{"formula": "Ca2Pd3Ga", "sg": "R-3m, No. 166", "xc": "LDA", "remark": "doubtful: it includes the strain energy of another functional's geometry", "formation energy [eV per atom]": -0.84}
{"formula": "WMoS4", "sg": "Cm", "case": "Bi substituting for Mo (site 1 of 2), 1 in 6", "xc": "r2SCAN+D3(BJ)", "remark": "doubtful", "lattice constant c [Å]": 24.69}
{"formula": "Ag2AlGaSe4", "sg": "Pc", "xc": "r2SCAN+SOC", "hole mass (harmonic mean over directions) [m_e]": 0.367}
{"formula": "Sb2Te5", "sg": "C2/m, No. 12", "xc": "SevenNet-l3i5+D3(BJ) (machine-learned potential)", "shear modulus (Hill average) [GPa]": 10.25, "Young's modulus (Hill average) [GPa]": 27.43, "Poisson's ratio (Hill average)": 0.338}
{"formula": "alpha-cristobalite GeO2(100)", "sg": "P41212, No. 92", "case": "5.0 Å film", "xc": "HSE06", "calculated smallest direct gap [eV]": 5.575, "measured": "bulk GeO2 (rutile, P42/mnm): band gap 4.6 eV (single crystal, spectroscopic ellipsometry)"}
{"formula": "α-CuAlBr4", "sg": "P-42c", "case": "(101) surface, 15.0 Å film", "xc": "GAM", "ionization potential [eV]": 5.74}
{"formula": "Ge11Si", "sg": "C2", "case": "As substituting for Si, 1 in 4", "xc": "r2SCAN", "calculated widest gap near the Fermi level [eV]": 0.363, "calculated gap between filled and empty levels [eV]": 0.000}
{"formula": "Mg2SSe(010)", "sg": "Pmmn, No. 59", "case": "21.3 Å film", "xc": "PBEsol", "ionization potential [eV]": 4.99}
{"formula": "Co2NiCu", "sg": "I-4m2", "case": "(100) surface, 5.3 Å film", "xc": "r2SCAN", "remark": "doubtful", "spin polarisation near the Fermi level [%]": -61.62}
{"formula": "Ag3Cu3P2S8", "sg": "P1, No. 1", "case": "Zn(Cu) center (site 2 of 3), 1 in 6", "xc": "r2SCAN", "substitution energy [eV]": 0.36}
{"formula": "YSc4In3N8", "sg": "C2/m, No. 12", "case": "V(N)⁰ center (next to 2 In, 2 Sc and 2 Y), 32-atom cell, from the pure elements", "xc": "LDA", "remark": "doubtful: it includes the strain energy of another functional's geometry", "formation energy [eV]": 2.81}
{"formula": "rhombohedral BaTiO3", "sg": "R3m", "xc": "HSE06", "calculated widest gap near the Fermi level [eV]": 4.112, "calculated gap between filled and empty levels [eV]": 4.112, "measured": "BaTiO3 (P4mm): band gap 3.3 eV (n-type)"}
{"formula": "W2Mo3S10", "sg": "Cm, No. 8", "xc": "rVV10", "hole mass (harmonic mean over directions) [m_e]": 0.713, "shear modulus (Hill average) [GPa]": 36.94, "Young's modulus (Hill average) [GPa]": 91.53, "Poisson's ratio (Hill average)": 0.239}
{"formula": "VGa2O4", "sg": "Imma, No. 74", "case": "O(i)⁰ center, 28-atom cell", "xc": "AM05", "density of states within about 0.4 eV of the Fermi level [states/eV per atom]": 0.262, "net spin moment of the cell [μB]": 0.001, "largest spin moment on one atom [μB]": 2.211}
{"formula": "LaAu7Zn5", "sg": "C2, No. 5", "xc": "PBEsol", "density of states within about 0.4 eV of the Fermi level [states/eV per atom]": 0.350}
{"formula": "Y3Ru2Ni", "sg": "P4/mmm", "case": "(101) surface, 9.6 Å film", "xc": "PBEsol", "work function [eV]": 3.23}
{"formula": "InGaAl3N5", "sg": "Cm", "case": "C substituting for N (next to 2 Al, 1 Ga and 1 In), 1 in 15", "xc": "HISS", "remark": "doubtful", "calculated gap between filled and empty levels [eV]": 1.800}
{"formula": "K2Sc2Bi2Se", "sg": "I4/mmm", "case": "Sb substituting for Se, 1 in 5", "xc": "PBEsol", "substitution energy [eV]": 2.67}
{"formula": "Y2Co2Zn(100)", "sg": "Immm, No. 71", "case": "4.0 Å film", "xc": "PBEsol", "work function [eV]": 3.19}
{"formula": "InAl2As3(010)", "sg": "Pmn21, No. 31", "case": "12.4 Å film", "xc": "PBEsol", "ionization potential [eV]": 5.09}
{"formula": "Al2AsSb", "sg": "P3m1, No. 156", "xc": "r2SCAN", "hole mass (harmonic mean over directions) [m_e]": 0.277}
{"formula": "PtPdSi(010)", "sg": "Amm2, No. 38", "case": "3.7 Å film", "xc": "PBEsol", "surface energy [J/m²]": 2.01}
{"formula": "ScBiSb2Te6", "sg": "Cm, No. 8", "case": "V(Sb)⁰ center (site 2 of 2), 30-atom cell, from the pure elements", "xc": "rVV10", "formation energy [eV]": 1.86}
{"formula": "LaGaOSe2", "sg": "Pca21, No. 29", "case": "V(O)⁰ center, 40-atom cell", "xc": "GW (G₀W₀@r2SCAN)", "remark": "doubtful", "calculated widest gap near the Fermi level [eV]": 1.048}
{"formula": "MnPt2Se6", "case": "P(Se) center (next to 1 Mn and 2 Pt) in a sheet, 1 in 18", "xc": "PBEsol", "work function [eV]": 5.20}
{"formula": "OsFeP2", "sg": "Pmc21, No. 26", "xc": "r2SCAN", "elastic Debye temperature [K]": 505.5}
{"formula": "Zr2Cu2GeSiP2", "sg": "P-4m2, No. 115", "case": "P(Ge)⁰ center, 32-atom cell", "xc": "r2SCAN", "mean outward shift of the defect site's first shell of neighbours [Å]": -0.025, "largest shift of a host atom [Å]": 0.043}
{"formula": "La2GaAl2Si3", "sg": "Pm, No. 6", "xc": "HSE12s", "volume [Å³ per atom]": 20.7}
{"formula": "WRuNiSi3(11-20)", "sg": "R3m, No. 160", "case": "7.8 Å film", "xc": "BEEF-vdW", "density of states within about 0.2 eV of the Fermi level [states/eV per atom]": 0.500}
{"formula": "BaAu3Si(100)", "sg": "I4mm, No. 107", "case": "4.7 Å film", "xc": "TM", "remark": "doubtful: it includes the strain energy of another functional's geometry", "surface energy [J/m²]": 0.91}
{"formula": "Ag2Cu7", "sg": "C2/m", "case": "neutral Cu vacancy (next to 4 Ag and 7 Cu), 27-atom cell, Ag-rich", "xc": "PBEsol", "formation energy [eV]": 0.96}
{"formula": "Ba4O3", "sg": "P-43m", "case": "As substituting for O, 1 in 12", "xc": "r2SCAN+D4", "net spin moment of the cell [μB]": 1, "largest spin moment on one atom [μB]": 0.024}